Calculated properties

At the r²SCAN+rVV10 level, TcReCl₈ (No. 3) shows a net magnetization of 0.00 μ_B/atom.
Measurements on GaLi5Se4 (monoclinic Li5GaS4-type, P21/m) find a band gap of 3.2 eV (powder, diffuse reflectance spectroscopy). At the HSE06 level, GaLi₅Se₄ (No. 121) shows a calculated Eg^dir of 3.11 eV, a density ρ of 3.45 g/cc and an energy relative to competing phases of 83 meV/atom.
As measured, Lu2CaTe4 (rhombohedral) has a density of 6.42 g/cm³. At the r²SCAN+rVV10 level, Lu₂CaTe₄ (No. 13) shows a density ρ of 6.60 g/cc and an E_coh of 4.67 eV atom⁻¹.
According to r2SCAN, Bi₇Fe₂Na₈As₂ (No. 139) has a cell volume per atom of 26.0 Å³/atom.
According to r²SCAN+rVV10, Mg2Al2Se5 (P21) has a cell volume per atom of 25.2 Å³/atom.
According to G0W0 from r²SCAN, before the exciton, ScAgSeS (No. 160) has a calculated G0W0 band gap without excitonic effects of 2.33 eV.
According to r2SCAN, Pr₁₀Si₆O₂₀CN₆ (No. 1) has an energy relative to competing phases of 35 meV/atom.
According to r2SCAN, ScAgS₂ (No. 160) has a formation energy per atom of -1.43 eV atom⁻¹.
At the r2SCAN level, Pb₂Ir₉La₂B₄ (No. 191) shows a density ρ of 14.15 g/cc, an energy relative to competing phases of 7 meV/atom, an E_coh of 6.54 eV atom⁻¹ and an electronic density of states at the Fermi level N(EF) of 0.33 per eV per atom.
According to r2SCAN, Ga₆Hg₃S₁₁ (No. 1) has a cell volume per atom of 23.5 Å³/atom.
At the r2SCAN level, ReLiO₃ (No. 161) shows a degree of spin polarisation of a current flowing in the best direction of 0.0 %, a largest altermagnetic splitting between spin-up and spin-down bands of 0.00 eV, an average AM spin splitting of 0.000 eV and a stabilization energy of the best altermagnetic state over the best non-altermagnetic state of -32.2 meV per magnetic atom.
According to r2SCAN, CoHBO3 (Cc) has a density ρ of 3.77 g/cc and an E_coh of 5.33 eV atom⁻¹.
According to an optimally tuned hybrid, KAlO2 (I-42d) has a calculated energy band gap of 7.69 eV.
According to PBE, NiCo₅Ce₃ (No. 74) has an incompressibility of 138 GPa.
According to r²SCAN+rVV10, Cu2FeGaS4 (C2) has a formation energy per atom of -0.62 eV atom⁻¹.
At the r2SCAN level, Pb₄LiCs₃ (No. 115) shows a formation energy per atom of -0.36 eV atom⁻¹.